DFT results

Fe, (0001) film, about 8 Å thick / LDA / theoretical band gap 0.0 eV
Sc$_{3}$AlTe$_{6}$ (R$\bar{3}$) / optB88-vdW / theoretical band gap 0.2 eV
InSbSe (Pm), sheet, 1 layer / HISS / theoretical band gap 2.3 eV
delta-LiAlO$_{2}$, (110) slab, 6.9 Å film / HSE06 / theoretical band gap 4.9 eV
PdPtPTe$_{3}$ (C2/m) / r2SCAN / theoretical band gap 0.0 eV
BaSn$_{2}$Te$_{3}$ (P$\bar{3}$m1) / HSE06 / theoretical band gap 1.1 eV
Ga2AlB2As5 (Cm), (010) surface, 5.6 Å film / LDA / theoretical band gap 0.2 eV
Ti$_{4}$Ru$_{5}$Sn (P4/mmm), (110) slab, 6.5 Å film / HSE06 / theoretical band gap 0.0 eV
Zr$_{3}$GaC (Cmcm) / r2SCAN+D3(BJ)-ATM / theoretical band gap 0.0 eV
Ba$_{3}$Ge$_{4}$ (Immm) / r2SCAN+SOC / theoretical band gap 0.0 eV
Co$_{4}$ZnGa$_{3}$ (P4/mmm), (110) slab, 8.0 Å film / HISS / theoretical band gap 0.0 eV
NiAl$_{2}$ (I4/mmm) / LDA / theoretical band gap 0.0 eV
Pd$_{5}$Au$_{2}$Sb (I4/mmm), (100) slab, 8.2 Å film / HSE06 / theoretical band gap 0.0 eV
CaMgGe (Pnma) / HSE03+SOC / theoretical band gap 0.1 eV
LaTiGe (P4/nmm), (100) slab, 4.1 Å film / HSE06 / theoretical band gap 0.0 eV
α-cristobalite SiO$_{2}$ (P4$_{1}$2$_{1}$2), (101) slab, 8.2 Å film / r2SCAN / theoretical band gap 6.2 eV [measured: bulk SiO2 (amorphous, fused silica): band gap 9.0 eV (298 K)]
In$_{4}$TeS (C2/m) / HSE06 / theoretical band gap 0.0 eV
KTaO$_{3}$ (Pm$\bar{3}$m) / HSE06 / theoretical band gap 3.5 eV [measured: band gap 3.6 eV (n-type)]
Sr$_{2}$AgO$_{2}$Br (R$\bar{3}$m), (11$\bar{2}$0) slab, 8.0 Å film / HSE12s / theoretical band gap 3.5 eV
LuAu$_{3}$, (100) film, about 7 Å thick, with Ag for the outermost Au / HSE06 / theoretical band gap 0.0 eV
Heusler Zr$_{2}$TiAl, (110) slab, 7.2 Å film / HSE06 / theoretical band gap 0.0 eV
FeIr$_{2}$ (C2/m) / HSE06 (remark: not the ground state) / theoretical band gap 0.0 eV
SnS (P4/nmm), (001) surface, 17.2 Å film / HSE06 / theoretical band gap 1.2 eV [measured: bulk SnS (Pnma): band gap 1.07 eV]
CaRuO$_{3}$ (P6$_{3}$22) / PBEsol / theoretical band gap 0.0 eV [measured: CaRuO3 (Pnma): band gap 0 eV (a metal, no gap)]
La$_{2}$Se$_{3}$ (P2$_{1}$/m) / r2SCAN / theoretical band gap 1.1 eV [measured: La2Se3 (I-43d): band gap 2.3 eV]
kotulskite (PdTe) / r2SCAN / theoretical band gap 0.0 eV [measured: band gap 0 eV (a metal, no gap)]
Nb$_{3}$WS$_{8}$ (R$\bar{3}$m) / SCAN+rVV10 / theoretical band gap 0.0 eV
Sc$_{2}$AsSb (R$\bar{3}$m), (11$\bar{2}$0) slab, 3.9 Å film / HSEsol / theoretical band gap 1.2 eV
NaICl$_{2}$ (P6$_{3}$/mmc), (10$\bar{1}$0) slab, 3.8 Å film / vdW-DF3-opt2 / theoretical band gap 2.0 eV
Cs3VO2S2 (Imm2), (100) surface, 6.5 Å film / HSE06 / theoretical band gap 3.6 eV
ZrTiCu (P4/nmm) / PBEsol / theoretical band gap 0.0 eV
VCuAl (P4/nmm) / HSE06 / theoretical band gap 0.0 eV